[PBE] Ga3AlAs2Bi2 (Pm), Si-for-Ga substitution (Si_Ga) (site 3 of 3), 8.33% Si-doped: N(E) within ~0.4 eV of EF = 0.155 states/eV per atom
[HSE06@PBE] Mg2AsI (R3m), (11-20) surface, 11.0 Å thick film: theoretical minimum direct band gap = 1.996 eV
[r²SCAN+rVV10] CoFeB2 (Amm2), (010) surface, 4.3 Å thick film (remark: doubtful): workfunction = 4.64 eV
[PBEsol] AlIn3N4 (C2/m): average volume per atom = 11.5 Å^3/atom
[LDA] 4H-Ag, (0001) surface, 7.0 Å thick film (remark: doubtful: the k-mesh, or the interpolation on it, may be too coarse): workfunction = 5.02 eV [expt.: Ag (phase not stated): work function = 4.26 eV (relatively uncertain value, photoemission)]
[LDA] WS2, neutral W vacancy (V_W) in a sheet, 36-atom host supercell: ionisation energy = 5.79 eV
[RPBE] BiSrO2Cl (Cmcm), Se-for-Cl substitution (Se_Cl), 16.7% Se-doped: theoretical max. energy gap near EF = 3.007 eV, theoretical E_LUMO − E_HOMO = 0.108 eV [expt.: undoped BiSrO2Cl (Cmcm): band gap = 3.5 eV (powder)]
[PBE] Cu2CdGeTe4 (C2), under +0.75% of biaxial strain in the (110) plane: lattice constant a = 8.701 angstrom, cell length b = 12.50 angstrom, cell parameter along the c axis = 6.189 angstrom
[PBE] MnNaP (P4/nmm): N(E) within ~0.4 eV of EF = 0.549 states/eV per atom, degree of spin polarisation around EF = -25.85 %, largest atomic spin magnetic moment = 1.710 μ_B [expt.: ordered moment = 3.63 μB (for Mn, at 15 K, by neutron diffraction)]
[r²SCAN+D3(BJ)] ZnInGaTe4 (I-4): theoretical E_gap = 1.30 eV
[PBE] Ni3Cu2Ag3Sn4 (P2/m): ΔHf = -0.01 eV/atom
[RPBE] monoclinic Cr3Se4, (110) surface, 7.0 Å thick film (remark: doubtful: it includes the strain energy of another functional's geometry): E_surf = 0.45 J m-2
[PBEsol] TiHf (Cm), neutral Ti vacancy (V_Ti) (site 1 of 3), Hf-rich limit, 36-atom supercell: ΔEf = 1.87 eV
[PBE] AlGa2In2P5 (Cm), neutral P vacancy (V_P) (site 4 of 5), vs. pure elements, 30 atoms/cell (remark: doubtful: it includes the strain energy of another functional's geometry): ΔEf = 1.73 eV
[PBE] ZrSiC2 (P3m1), Ta-for-Zr substitution (Ta_Zr) (site 1 of 2), site fraction 1/8: substitutional energy = 0.20 eV
[HSE06@PBE] ZrS2 (P-3m1), atomically thin sheet, thickness of 3 layers: theoretical E_gap = 1.96 eV [expt.: bulk ZrS2 (1T, P-3m1): band gap = 1.7 eV]
[SevenNet-l3i5+D3(BJ) (machine-learned potential)] Rh2O3 (R-3c), neutral Rh vacancy (V_Rh), O-rich limit, 40-atom supercell: ΔEf = -0.34 eV
[LDA] MgSiAs2, thin film exposing the (11-20) face, film thickness ~10 Å, plane indexed on the ordered lattice: ionisation energy = 4.91 eV
[PBE] orthorhombic OsB2, (100) surface, 5.8 Å thick film: N(E) within ~0.2 eV of EF = 0.335 states/eV per atom
[PBE] AgLaO2 (R-3m): lattice constant a = 3.837 angstrom, cell parameter along the c axis = 18.54 angstrom
[PBE+D3] TlAlPAs (Pmm2), Se substituting for P, 1 in 8: theoretical E_LUMO − E_HOMO = 0.000 eV
[rev-vdW-DF2] MoWSSe3 (P3m1), neutral S-on-W antisite (S_W), vs. pure elements, 24 atoms/cell: ΔEf = 4.45 eV
[PET-MAD-S 1.6+D3(BJ) (machine-learned potential)] ZnMg3I8 (P-3m1): G_VRH = 11.48 GPa, VRH-averaged elastic modulus E = 28.47 GPa, C11 = 52.23 GPa, C12 = 15.08 GPa, C13 = 5.32 GPa, C33 = 23.89 GPa
[LDA] As3P (R-3m), (10-11) surface, 10.8 Å film (remark: doubtful: it includes the strain energy of another functional's geometry): E_surf = 0.41 J m-2
[MACE-MPA-0 (machine-learned potential)] Fe2CoNiB2 (Fmm2) (remark: without LO-TO splitting): highest Γ-point phonon frequency = 506 cm-1
[MACE-MPA-0 (machine-learned potential)] SnGeO4 (Cmmm), (100) surface, 9.8 Å thick film: E_surf = 1.03 J m-2
[PBEsol] wurtzite GaP (P63mc), (11-20) surface, 11.5 Å thick film: mean nearest-neighbour distance = 2.326 angstrom, separation of the film's two opposite outermost atomic planes = 9.935 angstrom, minimum atomic pair distance r_min = 2.292 angstrom
[r²SCAN+rVV10] CrTe, thin film exposing the (10-10) face, approx. thickness 10 Å, Se instead of the outermost Te: magnetic moment = 2.00 μB/atom
[PBE] Al2Ni (Immm), (001) surface, 12.0 Å thick film: mean nearest-neighbour distance = 2.563 angstrom, separation of the film's two opposite outermost atomic planes = 10.76 angstrom, minimum atomic pair distance r_min = 2.544 angstrom
[AM05] AlZnScO4 (R3m), Cu-for-Zn substitution (Cu_Zn), -3% biaxial strain in the (0001) plane (indexed on the ordered cell), 1 in 4: theoretical max. energy gap near EF = 2.529 eV, theoretical E_LUMO − E_HOMO = 0.000 eV
[PBEsol] AgTi3 (P63/mmc), (0001) surface, 9.6 Å thick film: N(E) within ~0.2 eV of EF = 1.669 states/eV per atom
[r2SCAN] orthorhombic perovskite NbKO3: lattice constant a = 3.967 angstrom, cell length b = 5.714 angstrom, cell parameter along the c axis = 5.740 angstrom [expt.: a = 4.007 Å (perovskite, on the paper's own axes)]